r²SCAN predicts that Au2In2Sc (Pmmn, no. 59) has a computed Eg (with SOC) of 0.00 eV.
HSE gives Se3Ta2 (C2/m, no. 12) a computed Eg (with SOC) of 0.00 eV.
r²SCAN gives NiSbSc (P63/mmc, no. 194) a computed Eg (with SOC) of 0.00 eV. In experiments on NiSbSc (F-43m), the band gap is 0.38 eV (Arrhenius fit of resistivity).
r²SCAN gives IrMnRhTi (F-43m, no. 216) a computed Eg (with SOC) of 0.00 eV.
r²SCAN predicts that NbPtCu4 (F-43m) has a computed Eg (with SOC) of 0.00 eV.
r²SCAN gives B2Hf2In (Cmmm, no. 65) a computed Eg (with SOC) of 0.00 eV.
r²SCAN predicts that MnAu14Ga (Amm2) has a computed Eg (with SOC) of 0.00 eV.
HSE predicts that TaSe5 (Cmcm) has a computed Eg (with SOC) of 0.00 eV.
r²SCAN predicts that La2Ni4ZnSn3 (P-4m2) has a computed Eg (with SOC) of 0.00 eV.
r²SCAN predicts that MoPt4Rh2 (C2/m, no. 12) has a computed Eg (with SOC) of 0.00 eV.
r2SCAN+rVV10 predicts that Bi2In5Sn (Pbam, no. 55) has a computed Eg (with SOC) of 0.00 eV.
HSE gives AsBaSbZn2 (P4/nmm, no. 129) a computed Eg (with SOC) of 0.00 eV.
r²SCAN predicts that Y2MnIr3Ge4 (P-4m2) has a computed Eg (with SOC) of 0.00 eV.
r²SCAN gives AlAu3Pd3 (Cmmm, no. 65) a computed Eg (with SOC) of 0.00 eV.
HSE predicts that Sn2TeSe2 (Immm) has a computed Eg (with SOC) of 0.00 eV.
r²SCAN predicts that In2Ir3SnY3 (Amm2, no. 38) has a computed Eg (with SOC) of 0.00 eV.
HSE predicts that Sr2IrPdN (P4/mmm) has a computed Eg (with SOC) of 0.00 eV.
HSE gives O13P3Sn3 (P21/m, no. 11) a computed Eg (with SOC) of 0.00 eV.
HSE predicts that GeSn (P63mc, no. 186) has a computed Eg (with SOC) of 0.00 eV.
r²SCAN predicts that MnPd4Sn (C2/m, no. 12) has a computed Eg (with SOC) of 0.00 eV.
r²SCAN predicts that CaPdPt8Sr2 (R-3m, no. 166) has a computed Eg (with SOC) of 0.00 eV.
r²SCAN gives Y2Ni4Ga3Sn (P-4m2) a computed Eg (with SOC) of 0.00 eV.
r2SCAN+rVV10 gives Hg2CdTeSe2 (Cmc21) a computed Eg (with SOC) of 0.00 eV.
r²SCAN gives HfPd2Cu (Pmmn) a computed Eg (with SOC) of 0.00 eV.